Simulation summary

Q: What does DFT-r2SCAN give for a (100)-oriented CaMg$_{2}$Ga surface in Cmcm (terminated by CaMg$_{2}$Ga over CaMg$_{2}$Ga)?
A: The E$_{vac}$ − E$_{F}$ is 3.48 eV.

Task: estimate the r2SCAN+rVV10 result for a (100)-oriented Cu$_{2}$HgGeTe$_{3}$S surface in Cm (terminated by 3 Te over S).
Answer: E$_{vac}$ − E$_{F}$ 5.67 eV

Task: estimate the DFT-r2SCAN result for the (100) surface of Co20Al3B6 in Fm-3m (ending in 4 Co over 4 Co and Co4AlB4).
Answer: E$_{vac}$ − E$_{F}$ 4.41 eV

Q: What does DFT-r2SCAN give for the (100) surface of LaBi3Mn4O12 in Pm (ending in 2 O over O)?
A: The E$_{vac}$ − E$_{F}$ is 4.50 eV.

Task: estimate the r2SCAN+rVV10 result for the (011) surface of Hg3Te2Se in Imm2 (ending in Hg over Te).
Answer: E$_{vac}$ − E$_{F}$ 3.60 eV

Task: estimate the DFT-r2SCAN result for a (10-10)-oriented Ti$_{3}$N surface in P6$_{3}$22 (terminated by 2 Ti over Ti$_{2}$N).
Answer: E$_{vac}$ − E$_{F}$ 3.31 eV

Q: What does DFT-r2SCAN give for a (010)-oriented HfTi$_{2}$Mn surface in Immm (terminated by HfTi$_{2}$Mn over HfTi$_{2}$Mn)?
A: The E$_{vac}$ − E$_{F}$ is 4.41 eV.

Task: estimate the DFT-r2SCAN result for the (101) surface of DyCoSn in Pnma (ending in DySn over Dy).
Answer: E$_{vac}$ − E$_{F}$ 3.40 eV

Task: estimate the DFT-r2SCAN result for the (001) surface of Pt2PdSn in P4/mmm (ending in 2 Pt over PdSn).
Answer: E$_{vac}$ − E$_{F}$ 5.52 eV

Q: What does DFT-r2SCAN give for a (0001)-oriented InTi$_{4}$N$_{3}$ surface in P6$_{3}$/mmc (terminated by half a plane of In over Ti)?
A: The E$_{vac}$ − E$_{F}$ is 4.48 eV.

Task: estimate the DFT-r2SCAN result for a (111)-oriented Heusler Rh$_{2}$CuSn surface (terminated by half a plane of Cu over Rh).
Answer: E$_{vac}$ − E$_{F}$ 4.53 eV

Task: estimate the DFT-r2SCAN result for a (01-12)-oriented Ni$_{3}$Pb$_{2}$S$_{2}$ surface in R-3m (terminated by half a plane of NiPb$_{2}$ over S).
Answer: E$_{vac}$ − E$_{F}$ 3.98 eV

Q: What does DFT-r2SCAN give for the (10-11) surface of Nb7S8 in P3m1 (ending in S over Nb3S)?
A: The E$_{vac}$ − E$_{F}$ is 3.69 eV.

Q: What does DFT-r2SCAN give for a (110)-oriented Co$_{2}$Ni surface in Cmcm (terminated by half a plane of Co over CoNi)?
A: The E$_{vac}$ − E$_{F}$ is 4.52 eV.

Q: What does DFT-r2SCAN give for a (100)-oriented surface of gold (Au) in Im-3m (terminated by half a plane of Au over Au)?
A: The E$_{vac}$ − E$_{F}$ is 4.97 eV.
When Au (fcc, Fm-3m) is measured, the work function is 5.29 eV ((100) face, UPS).

Q: What does DFT-r2SCAN give for the (001) surface of Y2Ni2Au in Cmmm (ending in Ni2Au over 2 Y)?
A: The E$_{vac}$ − E$_{F}$ is 4.58 eV.

Q: What does DFT-r2SCAN give for a (221)-oriented Ta$_{4}$CN$_{3}$ surface in Pm-3m (terminated by CN (out of Ta$_{2}$CN) over Ta$_{2}$N$_{2}$)?
A: The E$_{vac}$ − E$_{F}$ is 4.87 eV.

Task: estimate the DFT-r2SCAN result for a (001)-oriented tetragonal Nb$_{3}$Si surface (terminated by Nb (out of NbSi) over Si (out of NbSi) and Nb).
Answer: E$_{vac}$ − E$_{F}$ 4.23 eV

Task: estimate the DFT-r2SCAN result for the (10-10) surface of LaYCu2Si2 in P-3m1 (ending in CuSi over LaY).
Answer: E$_{vac}$ − E$_{F}$ 4.03 eV

Q: What does DFT-r2SCAN give for a (111)-oriented Ni$_{2}$VAl surface in Fm-3m (terminated by V over Ni)?
A: The E$_{vac}$ − E$_{F}$ is 3.56 eV.

Task: estimate the r2SCAN+rVV10 result for a (001)-oriented SrLaO surface in C2/m (terminated by LaO over Sr, Sr, LaO and LaO).
Answer: E$_{vac}$ − E$_{F}$ 2.28 eV

Q: What does DFT-r2SCAN give for a (01-12)-oriented 21R-silicon carbide surface (terminated by C over Si and C)?
A: The E$_{vac}$ − E$_{F}$ is 5.03 eV.
When SiC (phase not stated) is measured, the work function is 3.5 eV (apparent (Richardson) work function, thermionic emission).

Q: What does DFT-r2SCAN give for a (110)-oriented ordered W$_{0.25}$Mo$_{0.75}$ surface in Cmcm (terminated by 2 Mo over WMo)?
A: The E$_{vac}$ − E$_{F}$ is 4.10 eV.

Q: What does DFT-r2SCAN give for a (10-11)-oriented ZrFe$_{6}$Ge$_{6}$ surface in P6/mmm (terminated by 2 Ge over 3 Fe)?
A: The E$_{vac}$ − E$_{F}$ is 4.60 eV.

Task: estimate the DFT-r2SCAN result for a (001)-oriented La$_{2}$Ni$_{2}$Zn surface in Immm (terminated by La over Ni$_{2}$Zn).
Answer: E$_{vac}$ − E$_{F}$ 2.30 eV

Q: What does DFT-r2SCAN give for a (011)-oriented Cu$_{2}$GeSeS$_{2}$ surface in Imm2 (terminated by half a plane of Cu over S)?
A: The E$_{vac}$ − E$_{F}$ is 4.32 eV.

Q: What does DFT-r2SCAN give for a (110)-oriented surface of silver hollandite (AgMn$_{4}$O$_{8}$) (terminated by half a plane of Ag over O)?
A: The E$_{vac}$ − E$_{F}$ is 5.71 eV.

Task: estimate the DFT-r2SCAN result for the (010) surface of AuSn2 in Pbca (ending in Sn over Au).
Answer: E$_{vac}$ − E$_{F}$ 4.35 eV

Q: What does DFT-r2SCAN give for a (100)-oriented YCo$_{2}$Si surface in Cmcm (terminated by YCo$_{2}$Si over YCo$_{2}$Si)?
A: The E$_{vac}$ − E$_{F}$ is 3.83 eV.

Q: What does DFT-r2SCAN give for a (010)-oriented Y$_{4}$C$_{7}$ surface in P2$_{1}$/c (terminated by Y over C)?
A: The E$_{vac}$ − E$_{F}$ is 2.92 eV.

Task: estimate the DFT-r2SCAN result for a (001)-oriented Sr$_{2}$AuAl$_{7}$ surface in P4mm (terminated by Al over 2 Al and Au).
Answer: E$_{vac}$ − E$_{F}$ 3.87 eV

Task: estimate the DFT-r2SCAN result for a (001)-oriented Ti$_{4}$SiC$_{2}$ surface in Cmcm (terminated by Ti over C).
Answer: E$_{vac}$ − E$_{F}$ 3.04 eV